Q: What does PET-OMat-S (machine-learned potential) give for PtNiSi₂ (space group Pmn2₁)?
A: The atomic volume is 13.8 Å³/atom.

Q: What does PBE give for Sn5STe4 (space group I4/mmm) (-0.75% uniaxial strain along [001])?
A: The atomic volume is 31.2 Å³/atom.

Task: estimate the PET-OMAD-S (machine-learned potential) result for SnZnTe₂ (space group I4/mcm).
Answer: softest optical mode frequency at q = 0 (negative if unstable) -99.63 cm⁻¹

Task: estimate the LDA result for Sr₂ZrRuO₆ (space group I4/m) (+1.5% strain applied along the [100] axis).
Answer: average DOS within approximately ±0.2 eV of the Fermi level 0.303 states/eV per atom, electron spin polarization in an energy window around E_F -75.59 % and largest atomic spin magnetic moment 1.312 μB

Q: What does PBEsol give for ZrNbMoN₃ (space group P2₁/m) (-1% strain applied along the [001] axis)?
A: The average DOS within approximately ±0.4 eV of the Fermi level is 0.209 states/eV per atom, the strain-induced change in total energy is 1.648 meV atom⁻¹ and the uniaxial tensile stress (negative in compression) is -4.816 GPa.

Q: What does PW91 give for CuZnF₃ (space group Cmcm) (at 16 GPa) (remark: doubtful)?
A: The average DOS within approximately ±0.2 eV of the Fermi level is 0.121 states/eV per atom.

Q: What does MACE-MPA-0 (machine-learned potential) give for trigonal Te (space group P3₁21) (remark: doubtful: it relaxed to a cell whose proportions differ from the given one's by over 8%)?
A: The atomic volume is 32.6 Å³/atom.
Measurements on it find a volume of 33.94 Å³/atom (diffraction).

Task: estimate the PBEsol result for ordered Zr₀.₅Ti₀.₅N (space group P3m1).
Answer: average DOS within approximately ±0.4 eV of the Fermi level 0.358 states/eV per atom

Q: What does PET-OMat-S+D3(BJ) (machine-learned potential) give for CdZnTe2 (space group P3m1)?
A: The softest optical mode frequency at q = 0 (negative if unstable) is 29.18 cm⁻¹.

Q: What does PBEsol give for CoPd₃GeSi₃ (space group Pm) (+1% equibiaxial strain in (001))?
A: The lattice parameter a is 5.554 Å, the length of lattice vector b is 3.398 Å, the lattice parameter c is 6.013 Å, the volumetric mass density is 7.830 g/cm^3, the avg. NN distance r_NN is 2.372 Å and the shortest bond length from Ge to its first coordination sphere is 2.388 Å.

Task: estimate the PBE+D3(BJ) result for HfSSe (space group P2/m).
Answer: atomic volume 22.9 Å³/atom

Q: What does PBEsol give for a two-dimensional crystal of PbO?
A: The E_vac − E_CBM is 2.18 eV.

Task: estimate the MACE-MPA-0+D3(BJ) (machine-learned potential) result for antimonselite (Sb₂Se₃) (-0.75% equibiaxial strain in (100)).
Answer: atomic volume 27.2 Å³/atom
When unstrained Sb2Se3 (Pnma) is measured, the volume is 26.92 Å³/atom (diffraction).

Q: What does r2SCAN give for Y₂ScGaN₄ (space group R-3m)?
A: The calculated E_g is 0.97 eV.

Task: estimate the r²SCAN+rVV10 result for Ge₂SbInTe₅ (space group P3m1) (ordered, space group P3m1, 40% unlike pairs).
Answer: lattice parameter a 4.237 Å, lattice parameter c 17.00 Å, volumetric mass density 6.407 g/cm^3 and avg. NN distance r_NN 2.921 Å
When Ge2SbInTe5 (trigonal, P-3m1) is measured, the density is 6.4356 g/cm³ (X-ray density from lattice parameters).

Q: What does PBEsol give for AuCdSn₂ (space group P-3m1) (+1.5% equibiaxial strain in (10-10))?
A: The average DOS within approximately ±0.2 eV of the Fermi level is 0.372 states/eV per atom, the strain-induced change in total energy is 2.283 meV atom⁻¹ and the average of the two in-plane principal stresses (tension taken as positive) is 1.095 GPa.